Computed values

In the lab, Al2YSi2 (P-3m1) shows a volume of 20.06 Å³/atom (diffraction). When Al2YSi2 (space group P-3m1, no. 164) is calculated with DFT (PBEsol), the V/N is 19.6 Å³/atom. When Al4RhNi2Co (space group Pmmm, no. 47) is calculated with DFT (PBE), the V/N is 12.4 Å³/atom. When MnRb2I6O18 (space group R-3, no. 148) is calculated with PBE+U, the V/N is 16.9 Å³/atom. We ran DFT (PBEsol) on SiTeH2 (space group P4/mmm, no. 123) and found that its V/N is 15.4 Å³/atom. When GaInSeTe (space group Ima2, no. 46) (biaxially strained by -0.75% in the (001) plane) is calculated with MACE-MPA-0 (machine-learned potential), the V/N is 29.3 Å³/atom. When PdPbS2 (space group Imma, no. 74) is calculated with DFT (PBEsol), the V/N is 21.4 Å³/atom. In experiments on unstrained PbTe (Fm-3m), the volume is 33.60 Å³/atom (diffraction). When rock-salt PbTe (-2% uniaxial deformation along [001]) is calculated with DFT (PBE), the V/N is 34.8 Å³/atom. We ran PBE+U on NiTlMg3O6 (space group R-3c, no. 167) and found that its V/N is 11.3 Å³/atom. When MnSrNO2 (space group P4/mmm, no. 123) is calculated with AM05, the V/N is 11.0 Å³/atom. When SiC (24-layer polytype, R3m) is measured, the volume is 10.37 Å³/atom (diffraction). We ran GFN1-xTB (tight binding) on SiC (space group C2/m, no. 12) and found that its V/N is 11.6 Å³/atom. We ran PET-OMAD-S (machine-learned potential) on Pb2ZrTiO6 (space group I4mm) (-1% biaxial strain in the (100) plane) and found that its V/N is 13.2 Å³/atom. When Ga3InAl2Sb6 (space group P31m, no. 157) (biaxially strained by -2.4% in the (0001) plane) is calculated with MACE-MPA-0 (machine-learned potential), the V/N is 29.7 Å³/atom. We ran DFT (PBEsol) on KBiHf2O6 (space group Pmm2) and found that its V/N is 14.1 Å³/atom. We ran DFT (PBEsol) on SnTl2F6 (space group P-3m1, no. 164) and found that its V/N is 16.8 Å³/atom. In experiments on ScN (Fm-3m), the volume is 11.46 Å³/atom (diffraction). We ran CHGNet 0.3.0 (machine-learned potential) on rock-salt ScN and found that its V/N is 11.6 Å³/atom. When FeCuK2H6 (space group P4/mmm, no. 123) is calculated with AM05, the V/N is 10.8 Å³/atom.